Computed values

hybrid DFT (HSE06) gives TlInS2 in C2/c a magnetic moment of 0.00 μB per atom. DFT (r2SCAN) predicts that ordered SrSmGa0.75Al0.25O4 in No. 5 has a mean atomic volume of 12.8 Å3/atom. DFT (r2SCAN) predicts that Mg2PCl in No. 122 has a mean atomic volume of 24.9 Å3/atom. r2SCAN+rVV10 gives Bi3Mn2SbSeS7 in No. 8 a ρ_calc of 5.83 g/cm³, a formation energy with respect to competing phases of 9 meV atom⁻¹ and a cohesive energy of the solid of 3.58 eV/atom. DFT (r2SCAN) predicts that Li2Ca2ZnGeAs4 in No. 12 has a theoretical band gap of 0.00 eV. DFT (r2SCAN) gives TiNb3WOsB4 in No. 6 a formation energy from the elements of -0.72 eV/atom. DFT (r2SCAN) gives Th3GeSi4 in No. 38 a formation energy from the elements of -0.66 eV/atom. r2SCAN+rVV10 gives the Mg3Se2S(13-3) surface in No. 9 a surface energy σ of 0.67 J m-2. DFT (r2SCAN) gives Sc3SiS2 in No. 71 a formation energy from the elements of -1.70 eV/atom. DFT (r2SCAN) predicts that MgZr8Al2Pb3SnN4 in Pm has a B_0 of 100 GPa. a fit to the RPA's screening (on r2SCAN's bands) predicts that hexagonal Mg3BN3 has an inverse range of the dielectric screening of 1.28 Å⁻¹. DFT (r2SCAN) predicts that RbHf2TaN4 in No. 187 has a rigidity modulus of 106 GPa and an E-modulus of 265 GPa. DFT (PBEsol) predicts that Li2CuAl in No. 47 has a theoretical band gap of 0.00 eV. RPBE predicts that the (010) surface of Ni7Ge3 in Cmmm has an adsorption energy of intact H2O (RPBE) of -0.17 eV. DFT (r2SCAN) gives FeCo3Pt2 in No. 65 a B_0 of 205 GPa. DFT (r2SCAN) predicts that Mg9W12(OH)2S24Br16 in No. 143 has a mean atomic volume of 22.3 Å3/atom. hybrid DFT (HSE06) predicts that M'-YTaO4 in No. 13 has a theoretical minimum direct band gap of 6.12 eV and a theoretical E_g (with SOC) of 5.69 eV. In experiments on it, the optical gap is 5.1 eV (at an unstated temperature, from absorption and luminescence, on a powder). In experiments on YTaO4 (C2/c), the optical gap is 5.0 eV (single crystal, absorption edge from Tauc plots of polarized transmittance). DFT (r2SCAN) predicts that Zn7Ge(SH)8Cl8 in P1 has a ρ_calc of 2.63 g/cm³, a formation energy with respect to competing phases of 15 meV atom⁻¹ and a cohesive energy of the solid of 2.86 eV/atom. DFT (r2SCAN) predicts that Al4SiAs2Te in I-4 has a B_0 of 67 GPa. DFT (r2SCAN) predicts that RbScHf2Se6 in No. 162 has a magnetic moment of 0.00 μB per atom. DFT (r2SCAN) gives Os3Ge4As3 in No. 229 a formation energy from the elements of -0.09 eV/atom. DFT (r2SCAN) gives the Li8Co7IrC32O32(110) surface in No. 215 (nonmagnetic calculation) a surface energy σ of 0.17 J m-2. r2SCAN+rVV10 gives Sc2Sn3Br12 in P21/m a sliding energy barrier of 2.65 meV/Å^2 and a sliding energy barrier (higher value if there are two interlayer gaps) of 2.65 meV/Å^2. r2SCAN+rVV10 gives the (110) surface of π-SnSe in P213 an ionization potential of 5.02 eV. In experiments on SnSe (orthorhombic (GeS-type, Pnma)), the ionisation energy is 4.92 eV ((100) face, XPS secondary cut-off).